Computed values

rock-salt MgS [Fm-3m] by vdW-DF3-opt2 → calculated least direct gap 3.72 eV
Ag8GeS6 [Pna21], on the r2SCAN structure by CAM-B3LYP → calculated least direct gap 4.23 eV; vs lab value: band gap 1.39 eV (single crystal, photocurrent quantum yield spectra)
Pb2RbCl5 [P21/c], based on the r²SCAN-rVV10 crystal structure by CAM-B3LYP → calculated least direct gap 7.52 eV; vs lab value: band gap 4.83 eV (monoclinic)
LiH3Se2O6 [Pc], r2SCAN-optimized structure by HSE06 → calculated least direct gap 5.95 eV; vs lab value: optical gap 4.9 eV (single crystal, 298 K, approximate value, optical absorption edge)
antifluorite Rb2O by r²SCAN0 → calculated least direct gap 4.37 eV
VAlTe2O8 [P21/c] by r²SCANh → calculated least direct gap 3.92 eV; vs lab value: band gap 2.9 eV (UV-vis diffuse reflectance)
half-Heusler SnPtTi by HSE06 → calculated least direct gap 2.20 eV
Cu2O(SO4) [C2/m] by optB88-vdW → calculated least direct gap 0.39 eV